SrAg3AuSb2 [R3m, no. 160]
functional: GGA-PBEsol
cell parameter a: 4.693 angstrom
lattice parameter c: 24.66 angstrom
ρ_calc: 9.019 g/cc
⟨d_NN⟩: 2.856 angstrom

ZnZrH6 [R-3m, no. 166], at 5 GPa
functional: GGA-PBEsol
cell parameter a: 3.301 angstrom
lattice parameter c: 16.23 angstrom
ρ_calc: 5.292 g/cc
⟨d_NN⟩: 1.859 angstrom
minimum first-shell coordination distance d_min of Zn: 1.715 angstrom
distance from Zn to its farthest first-shell neighbor: 1.715 angstrom

Ni3Cu4 [I4/mmm, no. 139], at 4 GPa
functional: GGA-PBEsol
cell parameter a: 2.470 angstrom
lattice parameter c: 24.47 angstrom
ρ_calc: 9.570 g/cc
⟨d_NN⟩: 2.449 angstrom
minimum first-shell coordination distance d_min of Cu: 2.461 angstrom
distance from Cu to its farthest first-shell neighbor: 2.507 angstrom

Cs2AuMnCl6 [P-3m1], at 4 GPa
functional: GGA-PBE
cell parameter a: 6.936 angstrom
lattice parameter c: 6.050 angstrom
ρ_calc: 4.811 g/cc
⟨d_NN⟩: 2.678 angstrom
minimum first-shell coordination distance d_min of Au: 2.636 angstrom
distance from Au to its farthest first-shell neighbor: 2.636 angstrom

BiVS4 [P2/m, no. 10]
functional: PBE+D3(BJ)
cell parameter a: 5.264 angstrom
length of lattice vector b: 3.507 angstrom
lattice parameter c: 6.578 angstrom
ρ_calc: 5.318 g/cc
⟨d_NN⟩: 2.418 angstrom
β (conventional cell): 93.50 °

ordered Sc0.5In0.5N [R-3m, no. 166], uniaxially strained by +0.8% along [0001]
functional: GGA-PBEsol
cell parameter a: 3.247 angstrom
lattice parameter c: 15.69 angstrom
ρ_calc: 6.530 g/cc
⟨d_NN⟩: 2.267 angstrom
minimum first-shell coordination distance d_min of Sc: 2.248 angstrom
distance from Sc to its farthest first-shell neighbor: 2.248 angstrom

ZnFeNiO4 [Imma, no. 74]
functional: GGA-PBE
cell parameter a: 5.804 angstrom
length of lattice vector b: 5.826 angstrom
lattice parameter c: 8.362 angstrom
ρ_calc: 5.730 g/cc
⟨d_NN⟩: 1.924 angstrom

CdMnTe2 [Pmmm, no. 47]
functional: GGA-PBEsol
cell parameter a: 4.121 angstrom
length of lattice vector b: 4.147 angstrom
lattice parameter c: 5.889 angstrom
ρ_calc: 6.971 g/cc
⟨d_NN⟩: 2.923 angstrom

BaPbV2Se6 [P-6m2, no. 187], at 6 GPa
functional: GGA-PBE
cell parameter a: 6.780 angstrom
lattice parameter c: 5.540 angstrom
ρ_calc: 6.930 g/cc
⟨d_NN⟩: 2.646 angstrom
minimum first-shell coordination distance d_min of V: 2.466 angstrom
distance from V to its farthest first-shell neighbor: 2.485 angstrom

gamma-In2S3 [P-3m1]
functional: PBE+D3(BJ)
cell parameter a: 3.808 angstrom
lattice parameter c: 8.955 angstrom
ρ_calc: 4.812 g/cc
⟨d_NN⟩: 2.581 angstrom
lab value: a = 3.8, c = 9.04 Å (P-3m1), density = 4.8 g/cm³ (γ, layered, stabilised with Sb)

karrooite (magnesium dititanate) [Cmcm, no. 63]
functional: GGA-PBE
cell parameter a: 3.755 angstrom
length of lattice vector b: 9.814 angstrom
lattice parameter c: 10.12 angstrom
ρ_calc: 3.565 g/cc
⟨d_NN⟩: 1.900 angstrom
lab value: a = 3.745, b = 9.728, c = 9.99 Å (diffraction, on the paper's own axes), density = 3.66 g/cm³ (theoretical full density)

SrFe2ZrO6 [P4/mmm], at 8 GPa
functional: GGA-PBEsol
cell parameter a: 3.653 angstrom
lattice parameter c: 7.350 angstrom
ρ_calc: 6.545 g/cc
⟨d_NN⟩: 1.971 angstrom
minimum first-shell coordination distance d_min of Zr: 2.393 angstrom
distance from Zr to its farthest first-shell neighbor: 2.583 angstrom

W2MoN3 [Amm2, no. 38]
functional: GGA-PBE
cell parameter a: 2.888 angstrom
length of lattice vector b: 2.872 angstrom
lattice parameter c: 14.94 angstrom
ρ_calc: 13.55 g/cc
⟨d_NN⟩: 2.186 angstrom
minimum first-shell coordination distance d_min of N: 2.165 angstrom

BiAlO3 [R3m, no. 160], ε_biax = -2.4% in the (0001) plane
functional: r²SCAN
cell parameter a: 5.240 angstrom
lattice parameter c: 6.763 angstrom
ρ_calc: 8.795 g/cc
⟨d_NN⟩: 1.929 angstrom
lattice strain Δd/d_0 of the (0001) planes: 0.679 %
lab value: unstrained BiAlO3 (perovskite, R3c): density = 8.201 g/cm³ (from unit-cell volume)

AuSn2Sb2 [Aea2, no. 41], ε_biax = -2% in the (001) plane
functional: GGA-PBEsol
cell parameter a: 6.436 angstrom
length of lattice vector b: 11.82 angstrom
lattice parameter c: 6.569 angstrom
ρ_calc: 9.008 g/cc
⟨d_NN⟩: 2.859 angstrom
minimum first-shell coordination distance d_min of Au: 2.858 angstrom

ordered W0.5Mo0.5O3 [I4/mmm, no. 139], at 2.5 GPa
functional: GGA-PBEsol
cell parameter a: 5.351 angstrom
lattice parameter c: 15.16 angstrom
ρ_calc: 5.751 g/cc
⟨d_NN⟩: 1.873 angstrom
minimum first-shell coordination distance d_min of O: 1.858 angstrom
distance from O to its farthest first-shell neighbor: 1.937 angstrom

indium arsenide (InAs)
functional: GGA-PBEsol
cell parameter a: 6.088 angstrom
ρ_calc: 5.585 g/cc
⟨d_NN⟩: 2.636 angstrom
minimum first-shell coordination distance d_min of As: 2.636 angstrom
distance from As to its farthest first-shell neighbor: 2.636 angstrom
lab value: a = 6.048 Å (zincblende, 298 K), density = 5.667 g/cm³ (cubic, 300 K)

TiNbCo4 [R-3m, no. 166]
functional: r²SCAN
cell parameter a: 4.686 angstrom
lattice parameter c: 22.95 angstrom
ρ_calc: 8.593 g/cc
⟨d_NN⟩: 2.443 angstrom
minimum first-shell coordination distance d_min of Nb: 2.695 angstrom
distance from Nb to its farthest first-shell neighbor: 2.945 angstrom

ordered InTe0.5Se0.5 [P-6m2, no. 187], ε_biax = +3% in the (0001) plane
functional: r2SCAN+D3(BJ)
cell parameter a: 4.297 angstrom
lattice parameter c: 34.00 angstrom
ρ_calc: 5.329 g/cc
⟨d_NN⟩: 2.764 angstrom
minimum first-shell coordination distance d_min of Te: 2.840 angstrom
distance from Te to its farthest first-shell neighbor: 2.841 angstrom

SnGe7Si4 [P3m1], +3% biaxial strain in the (0001) plane
functional: GGA-PBEsol
cell parameter a: 4.113 angstrom
lattice parameter c: 19.61 angstrom
ρ_calc: 4.274 g/cc
⟨d_NN⟩: 2.462 angstrom
minimum first-shell coordination distance d_min of Ge: 2.415 angstrom
distance from Ge to its farthest first-shell neighbor: 2.507 angstrom

In3Se2S, two-dimensional crystal
functional: r²SCAN
cell parameter a: 3.985 angstrom
length of lattice vector b: 20.69 angstrom
⟨d_NN⟩: 2.600 angstrom
vertical height h between the lowest and highest atoms: 5.400 angstrom

Au3Al2GaTe6 [Cm, no. 8]
functional: GGA-PBEsol
cell parameter a: 7.715 angstrom
length of lattice vector b: 13.38 angstrom
lattice parameter c: 7.481 angstrom
ρ_calc: 6.782 g/cc
⟨d_NN⟩: 2.639 angstrom
β (conventional cell): 110.1 °

Sr2AlTaO6 [P4/mmm], +0.75% biaxial strain in the (110) plane
functional: r²SCAN
cell parameter a: 3.938 angstrom
lattice parameter c: 7.871 angstrom
ρ_calc: 6.519 g/cc
⟨d_NN⟩: 2.094 angstrom
minimum first-shell coordination distance d_min of Ta: 1.969 angstrom
distance from Ta to its farthest first-shell neighbor: 1.970 angstrom

B1 titanium carbide, at 6 GPa
functional: r²SCAN
cell parameter a: 4.301 angstrom
ρ_calc: 4.998 g/cc
⟨d_NN⟩: 2.151 angstrom
minimum first-shell coordination distance d_min of Ti: 2.151 angstrom
distance from Ti to its farthest first-shell neighbor: 2.151 angstrom
relative change in volume ΔV/V_0: -2.179 %
lab value: TiC (Fm-3m) at ambient pressure: a = 4.32 Å; TiC (NaCl type, Fm-3m) at ambient pressure: density = 4.938 g/cm³ (theoretical (from lattice))